{"compound": "wurtzite GaP", "space_group": "P6_3mc", "method": "HISS", "theoretical VBM–CBM gap [eV]": 2.49, "experiment": "GaP (P63mc): band gap 2.19 eV (nanostructure, film, 10 K, photoluminescence excitation)"}
{"compound": "Ba2IrO4", "space_group": "I4/mmm", "system": "biaxial ε_∥ = -1%, (110) plane", "method": "DFT-HSE06", "volume [A^3/atom]": 14.9}
{"compound": "ScNb2B6", "space_group": "P6/mmm", "method": "DFT-r2SCAN", "elastic modulus C33 [GPa]": 436.7, "elastic modulus C44 [GPa]": 250.7, "polycrystalline Poisson's ratio ν (Hill average)": 0.160, "polycrystalline longitudinal sound velocity [km/s]": 9.946, "S-wave velocity of the polycrystalline material [km/s]": 6.329, "Debye temperature from elastic constants [K]": 982.7}
{"compound": "Cs2NiF5", "space_group": "P4/mmm", "method": "r2SCAN+rVV10", "volume [A^3/atom]": 20.2}
{"compound": "HfTiSn2C4", "space_group": "P3m1", "system": "biaxial ε_∥ = -3%, (11-20) plane", "method": "DFT-PBEsol", "remark": "without LO-TO splitting", "highest phonon wavenumber at q = 0 (without LO–TO splitting) [cm-1]": 756}
{"compound": "Mg5PdAl", "space_group": "P4/mmm", "method": "DFT-r2SCAN", "mass per unit volume [g/cm3]": 2.971, "average nearest-neighbor distance ⟨d_NN⟩ [Å]": 2.793, "a-axis length [Å]": 4.495, "c-axis length [Å]": 7.052, "Al-site bond length averaged over the 12 nearest neighbours [Å]": 3.080}
{"compound": "YNbS4", "space_group": "P2/c", "method": "OFR2", "directional harmonic mean hole mass ⟨1/m_h*⟩⁻¹ [m0]": 0.463}
{"compound": "BaSr2Mg", "space_group": "P4mm", "system": "on the lattice of BaSr2Zn", "method": "DFT-PBEsol", "DOS near E_F (about ±0.2 eV) [states/eV per atom]": 1.097, "Fermi velocity averaged over the Fermi surface [10⁵ m/s]": 2.396, "direction-averaged ω_p [eV]": 2.501, "Drude plasma frequency for light polarized in the basal plane [eV]": 2.660, "bare c-axis plasma frequency ω_p,c [eV]": 2.149, "orientation-averaged ρλ product [10⁻¹⁶ Ω m²]": 26.05}